Task: estimate the r²SCAN result for a (110) surface slab of HgSe (about 9 Å thick, with tellurium in place of the outermost selenium).
Answer: computed minimum direct band gap 0.720 eV

Q: What does vdW-DF-C09 give for a two-dimensional crystal of MoWO6 (Pm) (1 ML)?
A: The computed minimum direct band gap is 1.966 eV.

Q: What does RPBE give for a (11-20) surface slab of AlGa2P2Sb (ca. 8 Å thick, in the ordered crystal's own setting, outermost Sb sites occupied by Bi)?
A: The computed minimum direct band gap is 1.265 eV.

Task: estimate the HSE06@PBE result for the (10-11) surface of GaInO3 (R-3) (8.6 Å film).
Answer: computed minimum direct band gap 2.747 eV
Measurements on bulk GaInO3 (β-Ga2O3 type, C2/m) find a band gap of 3.3 eV (approximate).

Task: estimate the PBE result for the (111) face of Li2O (Fm-3m) (10.7 Å thin film).
Answer: computed minimum direct band gap 2.949 eV

Task: estimate the PBEsol result for the (110) face of rock-salt PbTe (11.4 Å thin film).
Answer: computed minimum direct band gap 0.407 eV
Measurements on bulk PbTe (rocksalt, Fm-3m) find a smallest direct gap of 0.32 eV (300 K).

Q: What does rSCAN give for the (001) face of orthorhombic BaI2 (Pnma) (10.8 Å thin film)?
A: The computed minimum direct band gap is 4.527 eV.

Q: What does PBE give for a (100) surface slab of HfO2 (about 10 Å thick, with selenium in place of the outermost oxygen)?
A: The computed minimum direct band gap is 0.854 eV.

Q: What does HSE06 give for a two-dimensional crystal of BP (P63/mmc) (2 monolayers)?
A: The computed minimum direct band gap is 0.843 eV.
In experiments on BP (F-43m), the smallest direct gap is 4.25 eV (film, photo- and electroreflectance).

Q: What does PBEsol give for the (100) face of Cd3F2Br4 (I4/mmm) (7.9 Å thin film)?
A: The computed minimum direct band gap is 2.322 eV.

Q: What does HSE06+D3(BJ) give for the (11-20) face of AlGa3As4 (P3m1) (8.0 Å thin film)?
A: The computed minimum direct band gap is 2.335 eV.
As measured, Ga0.75Al0.25As (alloy, F-43m) has a band gap of 1.81 eV (film, 300 K, direct, reflectivity).

Task: estimate the HSE06@PBE result for a two-dimensional crystal of Mo2WS6 (Cm) (2 monolayers).
Answer: computed minimum direct band gap 2.193 eV

Task: estimate the HSE06@PBE result for a two-dimensional crystal of ZrSSe (C2/m) (2 monolayers).
Answer: computed minimum direct band gap 1.678 eV

Task: estimate the LDA result for a two-dimensional crystal of Ge5SiAsP5 (Cm) (1 ML).
Answer: computed minimum direct band gap 1.742 eV

Task: estimate the r2SCAN+D3(BJ) result for a two-dimensional crystal of GaS (R-3m) (1 ML).
Answer: computed minimum direct band gap 3.129 eV
Measurements on GaS (3-layer polytype, R-3m) find a band gap of 2.55 eV (film, room-temperature photoluminescence).

Task: estimate the PBE result for the (11-20) face of Si3Ge2Sn (P3m1) (H-capped slab of thickness 6.1 Å).
Answer: computed minimum direct band gap 1.459 eV

Q: What does WC give for the (010) face of TiHfO4 (P21/m) (3.6 Å thin film)?
A: The computed minimum direct band gap is 3.894 eV.

Q: What does HSE06@PBE give for a two-dimensional crystal of AlCl3 (C2/m) (1 ML)?
A: The computed minimum direct band gap is 7.121 eV.

Task: estimate the HSE06@PBE result for the (11-20) surface of K2Be2AsP (P-6m2) (5.7 Å film).
Answer: computed minimum direct band gap 2.371 eV

Q: What does PBE give for the (010) face of PdBa2O3 (Immm) (8.3 Å thin film)?
A: The computed minimum direct band gap is 0.307 eV.

Q: What does HSE06@PBE give for the (001) face of B1 CsCl (10.3 Å thin film)?
A: The computed minimum direct band gap is 5.941 eV.
Experiment gives bulk CsCl (CsCl type, Pm-3m) a band gap of 8.3 eV (mostly low-temperature values).

Q: What does PBEsol give for the (11-20) surface of Li4PCl (R-3m) (10.5 Å film)?
A: The computed minimum direct band gap is 1.195 eV.

Q: What does HSEsol give for V2CaO6 (C2/m)?
A: The computed minimum direct band gap is 4.313 eV.

Q: What does PBEsol give for the (11-20) face of Ca2SbCl (P3m1) (11.4 Å thin film)?
A: The computed minimum direct band gap is 1.253 eV.

Q: What does HSE06@PBE give for a two-dimensional crystal of PtHfS4 (C2/m) (2 monolayers)?
A: The computed minimum direct band gap is 2.046 eV.

Task: estimate the HSE06@PBE result for a (110) surface slab of NaI (around 11 Å in thickness).
Answer: computed minimum direct band gap 4.105 eV

Q: What does r2SCAN+rVV10 give for a sheet of 2H-WS2 (P63/mmc) (4 layers)?
A: The computed minimum direct band gap is 1.943 eV.
Measurements on WS2 (P63/mmc) find a smallest direct gap of 1.97 eV (roughly, as the A exciton's energy, at an unstated temperature, by spectroscopic ellipsometry, on exfoliated multilayer flakes).

Q: What does LDA give for BiSb3Se4Te2 (Pm)?
A: The computed minimum direct band gap is 0.176 eV.

Q: What does HSE06+D3(BJ) give for the (110) face of zinc-blende SnC (H-capped slab of thickness 5.3 Å)?
A: The computed minimum direct band gap is 3.362 eV.

Task: estimate the HSEsol result for the (110) surface of RbKCl2 (P4/mmm) (12.5 Å film).
Answer: computed minimum direct band gap 6.143 eV

Task: estimate the PBEsol+D3 result for a two-dimensional crystal of Mg3ICl5 (P31m) (1 ML).
Answer: computed minimum direct band gap 4.953 eV

Q: What does PBEsol+D3 give for the (110) face of roquesite (InCuS2) (5.9 Å thin film)?
A: The computed minimum direct band gap is 0.890 eV.
As measured, bulk InCuS2 (chalcopyrite, I-42d) has a band gap of 1.53 eV.